How well do first-principles methods describe double perovskite Sr2NdBiO6?

Volume
- calculated, r2SCAN+rVV10: 15.43 Å³/atom
- calculated, DFT (r2SCAN): 15.59 Å³/atom
- calculated, hybrid DFT (HSE06): 15.46 Å³/atom
- lab: 15.40 Å³/atom (diffraction)